PdSiSe3 (P4212), (110) surface, slab: large | the study of adsorption in HSE06 (starting from r2SCAN's structures) | CO adsorption energy (HSE06) -0.57 eV
Ni3PtN (Pm-3m, No. 221), (111) slab | r²SCAN (remark: on (111), O next to Ni, H to Pt) | r²SCAN co-adsorption energy of adjacent H2O fragments -1.44 eV
Pt2GaGeSe8 (P2/m, No. 10) | r²SCAN | B0 42 GPa
Sc2NiSi6 (Cmmm, No. 65), (130) slab, without spin polarization | r²SCAN | vacuum work function 4.79 eV
HgTe (Pmma, No. 51) | r2SCAN+rVV10 | mean atomic volume 35.1 Å³/atom [measured: HgTe (F-43m): volume = 33.70 Å³/atom (diffraction)]
Hf5Pt2In4 (Pnma, No. 62), (110) slab | r²SCAN | vacuum work function 4.07 eV
KCaSb (F-43m, No. 216) | r2SCAN+rVV10 | net spin moment 0.00 Bohr magnetons per atom
Bi15CuTi15MoO56 (C2, No. 5) | r²SCAN | heat of formation -2.37 eV per atom
AuZn16Ge8Si8As31 (P1, No. 1) | HSE | computed bandgap energy 0.93 eV
CsSc4O2N3 (P63/mmc) | r2SCAN+rVV10 | ρ_calc 4.92 g/cc | atomisation energy per atom 6.27 eV per atom
γ-ZrNiH3, (041) slab, without spin polarization | r²SCAN | vacuum work function 4.15 eV
anhydrite (CaSO4) (Cmcm), (100) surface | band alignment in G0W0 (on r2SCAN's bands) | IP (G0W0, most stable surface) 10.06 eV | E_vac − E_CBM (G0W0, most stable face) 0.26 eV
NaCu2SbSe4 (I-42m) | a learned potential, on slabs that it relaxed and DFT didn't | weighted surface energy ⟨γ⟩ from the Wulff construction (slabs optimised with an ML potential, not with DFT) 0.32 J m⁻² | percentage area of the dominant form in the equilibrium habit, from slabs optimised with a machine-learned interatomic potential and not DFT 81 % | equilibrium morphology flatness from MLFF-optimised slabs without DFT re-optimisation 1.06 | elongation of the Wulff construction from slabs optimized with a machine learning interatomic potential but not with DFT 1 | sphericity of the equilibrium crystal shape from slabs relaxed with a machine-learning potential rather than DFT 0.90
Mo3Pd25In4 (Pm-3m, No. 221) | r²SCAN | rigidity modulus 72 GPa | elastic modulus 192 GPa
B-Nb2O5 (C2/c) | HSE | computed min. direct gap 4.22 eV | computed band gap in the presence of spin-orbit coupling 4.07 eV [measured: Nb2O5 (orthorhombic, Pbam): band gap = 3.5 eV; Nb2O5 (phase not stated): band gap = 3.49 eV (approximate)]
BaMgSe2 (Pnma, No. 62) | HSE | computed bandgap energy 2.93 eV
Mg3AsN (R-3c, No. 167) | r²SCAN | net spin moment 0.00 Bohr magnetons per atom
Hf3S (Cmcm) | r²SCAN | ρ_calc 12.51 g/cc | formation energy ΔEcp relative to the most competing phases 95 meV per atom | atomisation energy per atom 6.29 eV per atom | Fermi-level density of states 0.60 per eV per atom
La2Al2B9 (I4/mmm, No. 139) | r²SCAN | rigidity modulus 99 GPa | elastic modulus 241 GPa
W16Mo15Sb (Immm, No. 71) | r²SCAN | B0 290 GPa
Li3TiTaSi2O10 (Cmme, No. 67) | GGA-PBEsol | ρ_calc 4.25 g/cc | formation energy ΔEcp relative to the most competing phases 35 meV per atom
Tb2Tc3Ga (P6_3/mmc, No. 194) | r²SCAN | mean atomic volume 18.3 Å³/atom
Bi4Te5S (Cm) | r2SCAN+rVV10 | net spin moment 0.00 Bohr magnetons per atom
La2Pt6Si (P-3m1, No. 164), (0001) slab | RPA, on RPBE's structures | adsorption energy of CO in the random phase approximation -0.58 eV
V2O5 (P4/n, No. 85) | r2SCAN+U | formation energy of a surface O vacancy 2.07 eV
YSi (Fm-3m, No. 225), (311) slab | r2SCAN+rVV10 | vacuum work function 2.84 eV
Ti2CuAl3 (R-3m), (02-21) surface | r²SCAN | vacuum work function 4.20 eV
K4MgS3 (C2/m, No. 12) | r2SCAN+rVV10 | heat of formation -1.33 eV per atom
AuHf30SbC15TeBr28 (Cm), (001) surface | the study of adsorption in HSE06+D4 (starting from r2SCAN's structures) | hydrogen adsorption energy E_ads at the HSE06-D4 level -0.59 eV | OH adsorption energy (HSE06+D4) 0.10 eV | E_ads(H) − E_ads(OH) (HSE06+D4) -0.69 eV
PaOBr3 (C2/m, No. 12), zirconium-on-protactinium substitution (Zr_Pa) | r2SCAN+rVV10, against HSE06's band edges | trap depth of the deepest defect level, relative to the nearest band edge 1.24 eV | dopant acceptor ionization energy EA − EV 1.24 eV
Mo24Se31 (R3, No. 146) | r²SCAN (remark: the magnetic order is undecided) | maximum on-site magnetic moment 0.16 Bohr magnetons | spontaneous magnetization 0.02 T | magnitude of the spin polarization at the Fermi level 12 % | energy of the lowest non-ferromagnetic order relative to the ferromagnetic state 2 meV per magnetic atom
Ir4BeB2P (I4/mcm) | GGA-PBEsol | heat of formation -0.23 eV per atom